Calculated properties

| Formula | Space group | Case | Theory | Remark | top zone-centre optical mode [1/cm] | lab value |
|---|---|---|---|---|---|---|
| Li4BaSb2 | R-3m | - | DFT-PBEsol | without LO-TO splitting | 374 | - |
| AlScN2 | C2/m | -1.5% biaxial strain in the (100) plane | DFT (r2SCAN) | without LO-TO splitting | 807 | - |
| Ge2As2Te5 | P-3m1 | -0.8% biaxial strain in the (10-10) plane | r2SCAN+rVV10 | without LO-TO splitting | 195 | - |
| RhCuTe4 | P2/m | at 8 GPa | DFT-PBEsol | without LO-TO splitting | 226 | - |
| FrAgCuPo2 | I-4m2 | - | hybrid DFT (HSE06) | without LO-TO splitting | 127 | - |
| Te | P3_121 | +1% uniaxial strain along [0001] | PBEsol+D3 | doubtful: it relaxed to a cell whose proportions differ from the given one's by over 8%; without LO-TO splitting | 126 | unstrained Te (P3221): highest zone-centre phonon 141 cm⁻¹ (Raman at room temperature) |
| CdSn4SeTe4 | I4mm | - | DFT-PBEsol | without LO-TO splitting | 131 | - |
| ScAu4 | I4/m | +2.4% uniaxial strain along [110] | PET-OMat-S (machine-learned potential) | without LO-TO splitting | 208 | - |
| Ba4LiZn | P4/mmm | - | DFT-PBEsol | without LO-TO splitting | 238 | - |
| Li5CuO4 | C2/m | -1.5% biaxial strain in the (100) plane, other dimensions held | MACE-MPA-0 (machine-learned potential) | without LO-TO splitting | 609 | - |
| TiV4Mo3 | P4/mmm | - | PET-OMat-S (machine-learned potential) | without LO-TO splitting | 280 | - |
| Pt5InP | P4/mmm | - | DFT (r2SCAN) | without LO-TO splitting | 338 | - |
| K3NaN4Br2 | Cm | on the lattice of K3NaN4Cl2 | DFT-PBEsol | without LO-TO splitting | 1897 | - |
| InAl3P3Sb | P3m1 | - | DFT-PBEsol | without LO-TO splitting | 442 | - |
| Ba2SrAs2O8 | R-3m | - | PET-MAD-S 1.6+D3(BJ) (machine-learned potential) | without LO-TO splitting | 883 | - |
| ZrScRh10 | C2/m | -1.5% uniaxial strain along [100] | PET-OMAD-S (machine-learned potential) | without LO-TO splitting | 261 | - |
| wurtzite-derived Mg2SbN3 | - | - | PET-OMAD-S (machine-learned potential) | without LO-TO splitting | 714 | - |
| Cu3Sn2Pb | R32 | on the lattice of Ir3Sn2Pb | DFT (r2SCAN) | without LO-TO splitting | 172 | - |
| Mn2VAl3 | P4/mmm | - | MACE-MPA-0 (machine-learned potential) | without LO-TO splitting | 284 | - |
| A15 Mo3Ir | - | -1% uniaxial strain along [111] | hybrid DFT (HSE06) | without LO-TO splitting | 219 | - |
| Sc3NiCu2 | Cmmm | - | DFT-PBEsol | without LO-TO splitting | 241 | - |
| NbAu | P4/mmm | - | PET-OMat-S (machine-learned potential) | without LO-TO splitting | 176 | - |
| TiCrSn2O8 | Immm | - | DFT (r2SCAN) | without LO-TO splitting | 796 | - |
| Ba2YAuO6 | Fm-3m | - | DFT-PBEsol | without LO-TO splitting | 730 | - |